orthorhombic perovskite lanthanum indium oxide
functional: r²SCAN0
calculated lowest direct band-gap energy E_dir: 5.621 eV

CsRbK2ZnP2 (space group R3m)
functional: LDA
volume per atom: 34.8 Å³/atom

monoclinic gallium sesquioxide, (010) in-plane biaxial strain of +3%
functional: PET-OMAD-S (machine-learned potential)
average lattice thermal conductivity at 300 K: 12.26 W/m-K
directionally averaged lattice thermal conductivity at 300 K without isotope scattering: 12.36 W/m-K
observed: unstrained Ga2O3 (β, C2/m): thermal conductivity 21 W/(m K)

Fe3Mo (space group I4/mmm)
functional: GGA-PBEsol
remark: doubtful
electronic density of states near the Fermi level (within about 0.2 eV): 1.128 states/eV per atom
Fermi velocity averaged over the Fermi surface: 2.990 10⁵ m/s
spin polarisation of the electronic states near the Fermi level: -19.41 %
G_Hill: 130.7 GPa
VRH Young's modulus: 334.6 GPa
elastic stiffness constant C11: 355.3 GPa

monoclinic Cu2S3Si, under uniaxial strain of +1.2% in the [001] direction
functional: GGA-PBEsol
calculated band gap: 1.10 eV
observed: unstrained Cu2S3Si (Cc): band gap 2.56 eV (powder)

RhPSe (space group P213)
functional: LDA
remark: without LO-TO splitting
highest Γ-point phonon frequency: 398 1/cm

orthorhombic cadmium diphosphide, -1.5% axial strain along [010] at fixed cross-section
functional: HSE
calculated lowest direct band-gap energy E_dir: 2.494 eV
observed: unstrained CdP2 (P43212): band gap 2.06 eV (single crystal, 300 K)

Mn2Nb5 (space group R-3m)
functional: GGA-PBEsol
remark: without LO-TO splitting
highest Γ-point phonon frequency: 267 1/cm

Cu2In2SSeTe2 (space group C2)
functional: mTASK
effective mass of electrons: 0.09 m0

Be3S4Te2Zn3 (space group P3m1)
functional: PET-OMat-S (machine-learned potential)
G_Hill: 35.90 GPa
VRH Young's modulus: 90.85 GPa
elastic stiffness constant C11: 114.1 GPa
elastic stiffness constant C12: 42.86 GPa
elastic stiffness constant C13: 31.65 GPa
elastic stiffness constant C33: 141.2 GPa

Al5CuW2 (space group P4/mmm)
functional: GGA-PBEsol
remark: doubtful
room-temperature resistivity: 24.9 micro-ohm cm

PdRb2Te2 (space group Immm)
functional: GGA-PBEsol
calculated band gap: 0.52 eV

Na2O7P2Pt2S (space group Cm)
functional: HSE
remark: doubtful: it includes the strain energy of another functional's geometry
enthalpy of formation: -1.59 eV atom⁻¹

HfZr2Cu (space group P4/mmm), +0.8% biaxial strain in the (001) plane
functional: optB88-vdW
electronic density of states near the Fermi level (within about 0.2 eV): 0.864 states/eV per atom
Fermi velocity averaged over the Fermi surface: 2.942 10⁵ m/s
elastic strain energy: 1.258 meV atom⁻¹
average in-plane normal stress (+ tensile, − compressive): 1.028 GPa

SeTe3Ti4 (space group C2), fixed Hf4Te3Se cell
functional: GGA-PBEsol
softest optical mode frequency at q = 0 (negative if unstable): 86.59 1/cm

AsLiO5Zr (space group C2/c)
functional: GGA-PBEsol
remark: without LO-TO splitting
highest Γ-point phonon frequency: 904 1/cm